Computed values

PBE run on wurtzite gallium mononitride, neutral Nᵢ, supercell size: 36 atoms, chemical potential limit: Ga-rich (remark: doubtful: it includes the strain energy of another functional's geometry) finished: E_f = 6.53 eV
PBEsol run on MnP-type chromium(III) phosphide (remark: doubtful: it includes the strain energy of another functional's geometry) finished: E_form = -0.62 eV atom⁻¹; vs observed: formation enthalpy -124.2 kJ/mol (298.15 K, chemical vapour transport equilibria)
PBE run on MoNbAs2 [P-3m1], (10-10) surface, 14.4 Å film finished: E_vac − E_F = 4.57 eV
PBEsol run on ScAl₂P₃ [P6̄m2, No. 187] finished: lattice parameter along the a axis = 3.595 angstrom, c-axis length = 8.969 angstrom, theoretical density = 3.173 g/cm3, mean nearest-neighbour (NN) spacing = 2.528 angstrom, shortest interatomic distance = 2.495 angstrom
PET-MAD-S 1.6 (machine-learned potential) run on Ga₂AlAsSb₂ [P2₁, No. 4], In_{Ga} (next to 4 Sb), 1/8 substitution finished: energy of substitution = 0.23 eV
PBE run on TiCrC₂ [R3̄m, No. 166], N_{C}, 1/14 substitution (remark: doubtful) finished: DOS near E_F (about ±0.4 eV) = 0.520 states/eV per atom, spin polarisation of the electronic states near the Fermi level = -0.35 %, maximum atom-resolved spin moment = 1.199 μB
PBE run on α-tungsten silicide, (001) facet, 15.7 Å thick film finished: E_vac − E_F = 4.50 eV; vs observed: WSi2 (I4/mmm): work function 4.62 eV
PBE+D3(BJ) run on SnSSe [Cm, No. 8] finished: calculated bandgap energy = 0.66 eV; vs observed: SnSSe (alloy, P-3m1): band gap 1.59 eV (nanostructure, diffuse reflectance)
PBEsol run on B₂NP [P3m1, No. 156], (112̄0) facet, 8.6 Å thick film finished: surface energy per unit area = 0.07 J/m2
r2SCAN run on perovskite-type ScRh₃B, C_{B}, 25% C-doped finished: lattice parameter along the a axis = 4.090 angstrom, mean dopant–neighbour distance over the 6 closest atoms = 2.021 angstrom, atomic volume change ΔΩ/Ω_0 = -0.420 %
PBEsol run on La2Pd4CdPb [P-3m1], (10-10) surface, 8.1 Å film finished: DOS near E_F (about ±0.2 eV) = 0.670 states/eV per atom
LDA run on zinc-blende AlAs [F-43m], (110) surface, 10.1 Å film (remark: doubtful: it includes the strain energy of another functional's geometry) finished: surface energy per unit area = 0.89 J/m2
PBE run on ordered Ge₀.₄₃₇₅Si₀.₅₆₂₅ [Pm, No. 6], Al_{Si} (site 5 of 9), 1/18 substitution (remark: doubtful: it includes the strain energy of another functional's geometry) finished: energy of substitution = 0.56 eV
MACE-MPA-0 (machine-learned potential) run on diamond-cubic germanium [Fd3̄m, No. 227], neutral Cuᵢ, 32-atom supercell, referenced to the pure elements finished: E_f = 1.60 eV
r2SCAN+D3(BJ) run on WAsBr [P6₃mc, No. 186] finished: calculated minimum direct band gap = 1.169 eV
PBEsol+D3(BJ) run on Bi₃SbSe₆, sheet (remark: doubtful) finished: electron affinity χ = 5.23 eV
MACE-MPA-0+D3(BJ) (machine-learned potential) run on ZrSnS4 [P2/m] finished: bulk modulus K = 47 GPa
LDA run on YTaC2 [R-3m] (remark: without LO-TO splitting) finished: top zone-centre optical mode = 688 cm^-1
rev-vdW-DF2 run on TaWS₄ [P6̄m2, No. 187], neutral V_{S} (next to 3 Ta), 24-atom supercell, referenced to the pure elements finished: E_f = 3.03 eV
HSE06@PBE run on ordered Ge₀.₂₅Si₀.₇₅ [R3m, No. 160], (112̄0) facet, slab thickness 15.5 Å, H-passivated finished: calculated bandgap energy = 1.44 eV
PBEsol run on Ga₃SbAs₂ [P3m1, No. 156] finished: calculated HOMO-LUMO energy gap ΔE_HL = 0.000 eV
HSE06 run on Ge₂BiSbTe₅ [Cm, No. 8] (remark: doubtful: the cell's symmetry or starting geometry may have kept it from a lower structure) finished: calculated minimum direct band gap = 0.381 eV
LDA run on ordered PtS₀.₅Te₀.₅ [R3m, No. 160], sheet, 3-layer-thick film finished: DOS near E_F (about ±0.2 eV) = 0.532 states/eV per atom
optB86b-vdW run on Ge₂SbGaTe₅ [P3m1, No. 156] finished: calculated bandgap energy = 0.00 eV
PBEsol run on monoclinic caustic soda finished: lattice parameter along the a axis = 3.403 angstrom, unit-cell parameter b = 3.373 angstrom, c-axis length = 5.664 angstrom
PBE+D3(BJ) run on diantimony tritelluride [R3̄m, No. 166], with -1% equibiaxial strain applied parallel to (0001) finished: lattice parameter along the a axis = 4.229 angstrom, c-axis length = 30.55 angstrom; vs observed: unstrained Sb2Te3 (R-3m): a = 4.26, c = 30.44 Å
MACE-MPA-0 (machine-learned potential) run on ordered AlP₀.₅As₀.₅ [P3m1, No. 156], neutral V_{As} (site 2 of 3), 48-atom supercell, referenced to the pure elements finished: E_f = 3.28 eV
PBEsol run on In₂GaAs₃ [I4̄m2, No. 119], (100) facet, 4.2 Å thick film finished: surface energy per unit area = 0.49 J/m2
PBEsol run on hafnium(IV) silicate [Cmmm, No. 65], (010) facet, 13.1 Å thick film finished: E_vac − E_VBM = 7.23 eV
PBEsol run on zinc-blende indium monoantimonide [F4̄3m, No. 216], (110) facet, 7.0 Å thick film finished: electron affinity χ = 4.34 eV; vs observed: electron affinity 4.59 eV (single crystal, (110) face, photoelectric threshold minus gap)
PBEsol run on LiCuS [P4₂/mmc, No. 131] finished: C13 = 55.87 GPa, C33 = 122.0 GPa, C44 = 44.54 GPa
LDA run on 3R-tungsten(IV) sulfide, sheet, 4-layer-thick film finished: cleavage energy E_cl = 0.21 J/m2